We ran PET-MAD-S 1.6 (machine-learned potential) on BiO4V (Cmmm) and found that its bulk modulus B_0 is 157 GPa. When BiO4V (C2/c) is measured, the bulk modulus is 150 GPa. When rock-salt HfN (Fm-3m) is calculated with GGA-PBEsol (remark: doubtful), the Young's modulus (Voigt–Reuss–Hill average) is 433.8 GPa, the elastic constant C11 is 655.1 GPa, the isotropic Poisson ratio (VRH) is 0.254 and the polycrystalline longitudinal elastic wave velocity v_l is 6.093 km/s. When it is measured, the Young's modulus is 498 GPa (rock salt, orientation average from single-crystal elastic constants), the C11 is 679 GPa (295 K, neutron scattering) and the Poisson's ratio is 0.25 (cubic). We ran GGA-PBE on OZn and found that its hole effective mass (harmonic mean over directions) is 0.413 m_0, its G_VRH is 41.23 GPa, its Young's modulus (Voigt–Reuss–Hill average) is 111.9 GPa, its elastic constant C11 is 189.1 GPa and its elastic constant C12 is 108.5 GPa. When it is measured, the hole mass is 0.59 m_e (wurtzite), the shear modulus is 45 GPa (hexagonal, polycrystal, 293 K), the Young's modulus is 129 GPa (approximate, value used for microwire), the C11 is 209.7 GPa (zincite, single crystal, 298 K) and the C12 is 121.1 GPa (single crystal, 300 K). We ran GGA-PBEsol on NbRu2Ta (P4/mmm) (+1.5% biaxial strain parallel to (100)) (remark: doubtful) and found that its mean magnitude of the group velocity on the Fermi surface is 3.827 10⁵ m/s and its elastic strain energy is 8.750 meV/atom. We ran r²SCAN on a sheet of Ge2BiSb3Te8 (remark: doubtful) and found that its E_vac − E_VBM is 4.67 eV. We ran r2SCAN+D3(BJ) on HSi (P-3m1) ((0001)-plane biaxial strain: -3%, cell clamped out of plane) and found that its CBM effective mass is 0.30 m_0. When CdZnSnO4 (Pmc21) (at 8 GPa) is calculated with PW91, the CBM effective mass is 0.15 m_0. We ran GGA-PBE on MnTe (P6_3/mmc) ((11-20)-plane biaxial strain: +3%, cell clamped out of plane) and found that its mean magnitude of the group velocity on the Fermi surface is 3.150 10⁵ m/s and its maximum local spin moment is 3.949 Bohr magnetons. When MnTe (P63/mmc) is measured, the ordered moment is 4.62 μB (for Mn, at 2 K, by neutron diffraction, on a single crystal). When Na3LiS4 (P3m1) (+2% biaxial strain in the (0001) plane, other dimensions held) is calculated with r2SCAN0 (remark: doubtful: the k-points may have missed a band edge, or a crossing of bands), the calculated bandgap energy is 3.38 eV. When AlAsGaSb (Pm) is calculated with GGA-PBEsol, the a is 7.239 Å, the b lattice parameter is 4.182 Å, the c is 7.250 Å, the D_calc is 4.706 g/cm³, the mean distance to the closest neighbouring atom is 2.514 Å and the conventional unit cell angle β is 109.4 °. We ran GGA-PBEsol on α-Si3N4 (P31c) (-1.5% uniaxial strain along [0001], other dimensions held) and found that its mean distance to the closest neighbouring atom is 1.723 Å, its shortest Si–neighbor distance in the first coordination shell is 1.716 Å and its longest Si bond length in the first coordination shell is 1.743 Å. When AlNbO4 (Pnc2) is calculated with AM05, the cell volume per atom is 10.1 Å^3/atom.